Within MS1, the AsScTe(0 1 0) surface (Pnma) (7.8 Å film) is found to have an ionization energy of 4.7 eV.

Within HSE, the AsCuGa2Te2(1 0 0) surface (I-4m2) (8.3 Å film) is found to have an ionization energy of 4.5 eV.

An atomically thin sheet of rhenium ditelluride was studied in GGA-PBEsol, where its ionization energy equals 4.6 eV.

Within WC, the CuMgP2Y(11-20) surface (P3m1) (16.0 Å film) is found to have an ionization energy of 3.7 eV.

The (010) surface of Cd4ZnSe2Te3 (Imm2) (4.4 Å film) was studied in GGA-PBEsol, where its ionization energy equals 5.4 eV.

The (100) surface of In2Ga3As2Sb3 (Imm2) (4.3 Å film) was studied in r²SCAN, where its ionization energy equals 4.9 eV.

An atomically thin sheet of germanium monoselenide (R-3m) (4 layers) was studied in TPSS, where its ionization energy equals 4.4 eV. In experiments on GeSe (orthorhombic (GeS-type, Pnma)), the ionisation energy is 5.47 eV (photoemission).

the HgSeSn(11-20) surface (P3m1) (4.1 Å film) was studied in LDA, where its ionization energy equals 5.0 eV.

the CaClNSr(11-20) surface (R3m) (7.5 Å film) was studied in revTPSS, where its ionization energy equals 2.6 eV.

the Ca2HfO4(1 0 0) surface (Pbam) (8.5 Å film) was studied in HISS, where its ionization energy equals 7.1 eV.

Within r²SCAN, the CdHg4S2Se3(1 0 0) surface (I-4m2) (6.4 Å film) is found to have an ionization energy of 5.5 eV.

Within GGA-PBEsol, the In2O3Ti(1 0 0) surface (Pnma) (17.9 Å film) is found to have an ionization energy of 4.8 eV.

the HgNa2Se4Sn(1 0 0) surface (I-4) (10.1 Å film) was studied in TM, where its ionization energy equals 5.4 eV.

The (0 0 1) surface plane of tolovkite (IrSSb) (9.0 Å film) was studied in r2SCAN+rVV10, where its ionization energy equals 5.1 eV.

Within GGA-PBEsol, the BaP2SrZn(1 0 0) surface (Cmc2_1) (8.5 Å film) is found to have an ionization energy of 3.2 eV.

An atomically thin sheet of AlGaSSe (P-3m1) (1 layer) was studied in HISS (remark: doubtful), where its ionization energy equals 6.5 eV.

the BiFeO6Pb2(0 1 0) surface (C2/m) (5.7 Å film) was studied in LDA (remark: not the ground state), where its ionization energy equals 5.2 eV.

The (001) surface of SiGe (Pnnm) (7.9 Å film, hydrogen-capped) was studied in rMS-RPBEl, where its ionization energy equals 4.6 eV.

The (110) surface of Y2Sc2AlN5 (C2/m) (12.1 Å film) was studied in r²SCAN, where its ionization energy equals 3.0 eV.

The (001) surface of RbLiBr2 (Immm) (7.7 Å film) was studied in PBEsol+D3(BJ), where its ionization energy equals 6.1 eV.

the AsIn4N3(11-20) surface (P3m1) (7.3 Å film) was studied in PBEsol+D3(BJ), where its ionization energy equals 4.9 eV.

the CdMg2Se5Zn2(1 0 0) surface (I-4m2) (8.2 Å film) was studied in PBEsol+D3, where its ionization energy equals 5.8 eV.

Within GGA-PBEsol, the AsCdCs2H(1 0 0) surface (P2_1/m) (7.2 Å film) is found to have an ionization energy of 2.3 eV.

A neutral Te_Se center in a sheet of In2SeTe (36-atom cell) was studied in LDA (remark: doubtful), where its ionization energy equals 5.9 eV.

Within GGA-PBEsol, the Cd3Mg2S2Se3(0 1 0) surface (Cm) (8.4 Å film) is found to have an ionization energy of 6.1 eV.

Within HSEsol+SOC, the AlF6NaTl2(1 1 0) surface (Fm-3m) (5.9 Å film) is found to have an ionization energy of 7.8 eV.

An atomically thin sheet of SSe7Sn4 was studied in r2SCAN+rVV10 (remark: doubtful), where its ionization energy equals 6.3 eV.

Within r²SCAN, the (100) surface of Be2Zn3SSe4 (I-4m2) (5.7 Å film) is found to have an ionization energy of 5.8 eV.

An atomically thin sheet of Br2SeSr2 (R-3m) (3 layers) was studied in r2SCAN+D3(BJ), where its ionization energy equals 7.0 eV.

the CoPTe(0 1 0) surface (Pca2_1) (5.8 Å film) was studied in r²SCAN, where its ionization energy equals 5.1 eV.

The (010) surface of InAlPSb (Cc) (17.0 Å film) was studied in PBEsol+D3(BJ), where its ionization energy equals 4.9 eV.

Within r²SCAN, the Ag3KTe2(1 0 0) surface (C2/m) (15.7 Å film) is found to have an ionization energy of 4.1 eV.